DFT results

- monoclinic CdNiCl4 (C2/m, no. 12): rVV10 harmonic average of the effective mass of holes over crystal directions 1.405 m_e, Voigt–Reuss–Hill shear modulus 13.61 GPa, Young's modulus E in the Hill approximation 35.24 GPa, highest spin moment of any atom 1.495 μB, ν (Hill average) 0.294
- hcp Ag (P63/mmc): SevenNet-0 (machine-learned potential) average volume per atom 18.1 A^3/atom; vs experimental value: volume 17.81 Å³/atom (diffraction)
- tetragonal LuNi2B2C (lutetium nickel borocarbide) (I4/mmm, no. 139), +1.2% biaxial strain in the (110) plane: DFT (PBEsol) average volume per atom 10.5 A^3/atom
- hexagonal close-packed ruthenium metal, at 4 GPa: GFN1-xTB (tight binding) average volume per atom 13.8 A^3/atom; vs experimental value: Ru (P63/mmc) at ambient pressure: volume 13.55 Å³/atom (diffraction)
- monoclinic VPtSe4 (P2/m, no. 10), at 6 GPa: DFT (PBEsol) density of states N(E) averaged over approximately E_F ± 0.2 eV 0.486 states/eV per atom, spin polarization around the Fermi energy 56.88 %, highest spin moment of any atom 1.258 μB
- hexagonal BiSe (bismuth monoselenide) (P6_3/mmc, no. 194): DFT (PBEsol) heat of formation -0.16 eV per atom; vs experimental value: BiSe (P-3m1): formation enthalpy -44 kJ/mol (298.15 K, solution calorimetry)
- orthorhombic InAlPSb (Pmm2, no. 25): HSE06@PBE calculated min. direct gap 0.860 eV
- orthorhombic BN (boron nitride) (Fmm2, no. 42), +1.2% biaxial strain in the (010) plane: DFT-LDA energy relative to the unstrained structure 8.786 meV atom⁻¹, direction-averaged in-plane stress σ_ip (positive for tension) 13.35 GPa